{"compound": "RuCo2NiSi8", "space_group": "R3m", "method": "SevenNet-0 (machine-learned potential)", "bulk modulus [GPa]": 155}
{"compound": "TiSi2O6", "space_group": "C222", "method": "GGA-PBE", "calculated band gap [eV]": 4.1}
{"compound": "chalcopyrite AgGaS2", "system": "(001) biaxial strain, ε∥ = +3%, ε⊥ = 0", "lab value": "unstrained AgGaS2 (chalcopyrite, I-42d): band gap = 2.64 eV (298 K, direct)", "method": "PBE0@PBE", "calculated band gap [eV]": 2.5}
{"compound": "VFeI6", "system": "two-dimensional crystal", "method": "r²SCAN", "largest spin moment on one atom [μB]": 3.688}
{"compound": "SnO", "system": "two-dimensional crystal", "method": "r²SCAN", "ionization potential [eV]": 5.7}
{"compound": "MnNi2Si", "space_group": "Fm-3m", "method": "WC", "density of states within about 0.2 eV of the Fermi level [states/eV per atom]": 0.698, "mean Fermi velocity [10⁵ m/s]": 3.823, "spin polarisation near the Fermi level [%]": -30.14, "largest spin moment on one atom [μB]": 3.090}
{"compound": "Sr3HfTi2O9", "space_group": "P4/mmm", "system": "sheared by +6.75% between the [100] and [001] axes", "method": "GGA-PBE", "shortest distance from Hf to its first shell of neighbours [Å]": 2.014, "longest distance from Hf to its first shell of neighbours [Å]": 2.111}
{"compound": "ordered Si0.5Ge0.5", "space_group": "P3m1", "system": "under an applied pressure of 2 GPa", "lab value": "Si0.5Ge0.5 (diamond-type random alloy, Fd-3m): highest zone-centre phonon = 490 cm⁻¹ (film, 300 K, Raman scattering)", "method": "GGA-PBE", "remark": "without LO-TO splitting", "highest zone-center phonon [cm-1]": 487}
{"compound": "chalcopyrite MgSiP2", "lab value": "band gap = 2.34 eV (chalcopyrite, UV-vis-NIR transmittance)", "method": "SCAN", "calculated band gap [eV]": 1.6}
{"compound": "CuGaO2", "space_group": "Pna21", "system": "-1% biaxial strain in the (100) plane", "method": "PET-OMat-S (machine-learned potential)", "lowest optical phonon at the zone centre (negative if imaginary) [cm⁻¹]": 59.23}
{"compound": "TaNiAl2", "space_group": "I-4m2", "method": "PET-MAD-S 1.6 (machine-learned potential)", "volume [Å³/atom]": 14}
{"compound": "PbCl2", "space_group": "Fm-3m", "system": "+3% uniaxial strain along [110]", "lab value": "unstrained PbCl2 (Pnma): volume = 25.91 Å³/atom (diffraction)", "method": "r²SCAN", "volume [Å³/atom]": 29}
{"compound": "Sb2Te3", "space_group": "R-3m", "system": "(0001) biaxial strain, ε∥ = +2%, ε⊥ = 0", "method": "PET-MAD-S 1.6+D3(BJ) (machine-learned potential)", "energy relative to the unstrained cell [meV/atom]": 6.198, "mean in-plane stress, positive in tension [GPa]": 1.446}
{"compound": "HfTaSi2", "space_group": "Pmmm", "method": "PET-MAD-S 1.6 (machine-learned potential)", "shear modulus (Hill average) [GPa]": 53.73, "Young's modulus (Hill average) [GPa]": 142.8}
{"compound": "Au3Cu3Sn2", "space_group": "R-3m", "method": "GGA-PBE", "formation energy [eV/atom]": 0.0}
{"compound": "ordered Sc0.5In0.5N", "space_group": "P4/mmm", "method": "WC", "electron effective mass [m_e]": 0.12}